First-principles data

Within r²SCAN, Pd<sub>2</sub>PtZr (#123) is found to have a ρ<sub>ab</sub> (phonon-limited, 300 K) of 13.52 uOhm cm, a phonon-limited electrical resistivity ρ<sub>c</sub> at 300 K of 14.37 uOhm cm, a λ of 0.093 and a mean free path of electrons at 300 K of 54.84 nm.

Within r²SCAN, Cu<sub>2</sub>V<sub>2</sub>C (#166) (keeping the V<sub>2</sub>Pd<sub>2</sub>C lattice) is found to have a ρ<sub>ab</sub> (phonon-limited, 300 K) of 63.88 uOhm cm, a phonon-limited electrical resistivity ρ<sub>c</sub> at 300 K of 74.18 uOhm cm, a λ of 0.770 and a mean free path of electrons at 300 K of 1.830 nm.

Within r²SCAN, AgScY (#107) (remark: doubtful) is found to have a ρ<sub>ab</sub> (phonon-limited, 300 K) of 136.7 uOhm cm, a phonon-limited electrical resistivity ρ<sub>c</sub> at 300 K of 185.2 uOhm cm, a λ of 1.366 and a mean free path of electrons at 300 K of 1.161 nm.

Sr2LaAl9 (R-3m) was studied in r²SCAN, where its ρ<sub>ab</sub> (phonon-limited, 300 K) equals 33.84 uOhm cm, its phonon-limited electrical resistivity ρ<sub>c</sub> at 300 K equals 44.41 uOhm cm, its λ equals 0.481 and its mean free path of electrons at 300 K equals 6.140 nm.

Within r²SCAN, Pd<sub>2</sub>SrP<sub>4</sub> (#139) (remark: doubtful) is found to have a ρ<sub>ab</sub> (phonon-limited, 300 K) of 53.77 uOhm cm, a phonon-limited electrical resistivity ρ<sub>c</sub> at 300 K of 196.8 uOhm cm, a λ of 0.300 and a mean free path of electrons at 300 K of 13.15 nm.

ZnAuTi (#194) was studied in r²SCAN, where its ρ<sub>ab</sub> (phonon-limited, 300 K) equals 52.38 uOhm cm, its phonon-limited electrical resistivity ρ<sub>c</sub> at 300 K equals 19.19 uOhm cm, its λ equals 0.451 and its mean free path of electrons at 300 K equals 4.729 nm.

Within r²SCAN, Cu<sub>3</sub>ZnMg<sub>2</sub> (#166) is found to have a ρ<sub>ab</sub> (phonon-limited, 300 K) of 5.364 uOhm cm, a phonon-limited electrical resistivity ρ<sub>c</sub> at 300 K of 4.155 uOhm cm, a λ of 0.254 and a mean free path of electrons at 300 K of 19.29 nm.

CoWP (#189) was studied in r²SCAN, where its ρ<sub>ab</sub> (phonon-limited, 300 K) equals 71.45 uOhm cm, its phonon-limited electrical resistivity ρ<sub>c</sub> at 300 K equals 81.76 uOhm cm, its λ equals 0.534 and its mean free path of electrons at 300 K equals 2.938 nm.

Al<sub>4</sub>Ni (#166) was studied in GGA-PBEsol, where its ρ<sub>ab</sub> (phonon-limited, 300 K) equals 6.292 uOhm cm, its phonon-limited electrical resistivity ρ<sub>c</sub> at 300 K equals 5.826 uOhm cm, its λ equals 0.346 and its mean free path of electrons at 300 K equals 15.68 nm.

Within r²SCAN, Cu<sub>3</sub>AgY<sub>2</sub> (#99) is found to have a ρ<sub>ab</sub> (phonon-limited, 300 K) of 17.68 uOhm cm, a phonon-limited electrical resistivity ρ<sub>c</sub> at 300 K of 27.70 uOhm cm, a λ of 0.306 and a mean free path of electrons at 300 K of 8.879 nm.

Within r²SCAN, LaNiGe2Si (I4mm) is found to have a ρ<sub>ab</sub> (phonon-limited, 300 K) of 10.37 uOhm cm, a phonon-limited electrical resistivity ρ<sub>c</sub> at 300 K of 36.27 uOhm cm, a λ of 0.262 and a mean free path of electrons at 300 K of 14.63 nm.

fcc Cu (+1% axial strain in the [001] direction) was studied in r²SCAN, where its ρ<sub>ab</sub> (phonon-limited, 300 K) equals 1.691 uOhm cm, its phonon-limited electrical resistivity ρ<sub>c</sub> at 300 K equals 1.683 uOhm cm, its λ equals 0.126 and its mean free path of electrons at 300 K equals 40.46 nm. Experiment gives unstrained Cu (Fm-3m) a resistivity of 1.67 μΩ cm (pure copper) and an electron–phonon coupling constant of 0.13 (average over Fermi surface). Experiment gives unstrained Cu (fcc, Fm-3m) a resistivity of 1.69 μΩ cm (298 K).

Al<sub>2</sub>Co<sub>3</sub>Cd (#123) was studied in r²SCAN, where its ρ<sub>ab</sub> (phonon-limited, 300 K) equals 6.637 uOhm cm, its phonon-limited electrical resistivity ρ<sub>c</sub> at 300 K equals 11.40 uOhm cm, its λ equals 0.095 and its mean free path of electrons at 300 K equals 22.05 nm.

Within r²SCAN, Al<sub>4</sub>ZnCu (#141) is found to have a ρ<sub>ab</sub> (phonon-limited, 300 K) of 7.213 uOhm cm, a phonon-limited electrical resistivity ρ<sub>c</sub> at 300 K of 6.776 uOhm cm, a λ of 0.301 and a mean free path of electrons at 300 K of 20.15 nm.

Within GGA-PBEsol, hexagonal SnNi<sub>3</sub> is found to have a ρ<sub>ab</sub> (phonon-limited, 300 K) of 16.35 uOhm cm, a phonon-limited electrical resistivity ρ<sub>c</sub> at 300 K of 6.479 uOhm cm, a λ of 0.148 and a mean free path of electrons at 300 K of 12.93 nm. In the lab, SnNi3 (P63/mmc) shows a resistivity of 6.5 μΩ cm (single crystal, 300 K, resistivity with current along c).

Y2SiSe (R-3m) (on the lattice of Sc2SiSe) was studied in GGA-PBEsol, where its ρ<sub>ab</sub> (phonon-limited, 300 K) equals 24.10 uOhm cm, its phonon-limited electrical resistivity ρ<sub>c</sub> at 300 K equals 41.24 uOhm cm, its λ equals 0.244 and its mean free path of electrons at 300 K equals 13.14 nm.